Computed values

Ca3AlN in Pm-3m by r²SCAN => shear modulus 39.5 GPa, tensile modulus 95.1 GPa, ν 0.21, D_calc 2.28 g/cc, K 53.8 GPa, universal elastic anisotropy (AU) 0.09
C10H9BrClNO2 in P21 by r2SCAN+rVV10 => shear modulus 7.4 GPa, tensile modulus 19.2 GPa, ν 0.30, D_calc 1.94 g/cc, K 15.8 GPa, universal elastic anisotropy (AU) 1.0
MgFe4Al8 in I4/mmm by r²SCAN => shear modulus 72.5 GPa, tensile modulus 178 GPa, ν 0.22, D_calc 4.13 g/cc, K 108 GPa, universal elastic anisotropy (AU) 0.55
NaCeSe2 in R-3m by r2SCAN+rVV10 => shear modulus 24.2 GPa, tensile modulus 60.2 GPa, ν 0.24, D_calc 4.86 g/cc, K 37.6 GPa, universal elastic anisotropy (AU) 0.40
Ca2GaVO6 in P21/c by r²SCAN => shear modulus 101 GPa, tensile modulus 258 GPa, ν 0.27, D_calc 4.62 g/cc, K 190 GPa, universal elastic anisotropy (AU) 0.09
In2Se3 in C2/m by r2SCAN+rVV10 => shear modulus 26.4 GPa, tensile modulus 65.7 GPa, ν 0.24, D_calc 5.95 g/cc, K 42.8 GPa, universal elastic anisotropy (AU) 0.21; vs measured: bulk modulus = 41.7 GPa (beta' (monoclinic, layered), powder, synchrotron XRD in diamond anvil cell); In2Se3 (phase not stated): density = 5.67 g/cm³ (300 K)
Sr3Al11 in Immm by r²SCAN => shear modulus 36.2 GPa, tensile modulus 89.4 GPa, ν 0.24, D_calc 3.05 g/cc, K 56.4 GPa, universal elastic anisotropy (AU) 0.13
Sc3ZrCu4 in P4/mmm by r²SCAN => shear modulus 41.3 GPa, tensile modulus 109 GPa, ν 0.32, D_calc 5.85 g/cc, K 102 GPa, universal elastic anisotropy (AU) 0.14
Sc2Mn3Ni in P63/mmc by r²SCAN => shear modulus 59.4 GPa, tensile modulus 143 GPa, ν 0.20, D_calc 5.47 g/cc, K 79.3 GPa, universal elastic anisotropy (AU) 0.07
Ba3Se2S in P-3m1 by r2SCAN+rVV10 => shear modulus 24.5 GPa, tensile modulus 61.6 GPa, ν 0.26, D_calc 4.77 g/cc, K 42.5 GPa, universal elastic anisotropy (AU) 1.1
Ba2IrCu in R3m by r2SCAN+rVV10 => shear modulus 7.6 GPa, tensile modulus 20.6 GPa, ν 0.36, D_calc 6.41 g/cc, K 20.7 GPa, universal elastic anisotropy (AU) 18
FeTi4Te8 in C2/m by r2SCAN+rVV10 => shear modulus 30.2 GPa, tensile modulus 74.2 GPa, ν 0.23, D_calc 6.42 g/cc, K 45.7 GPa, universal elastic anisotropy (AU) 0.59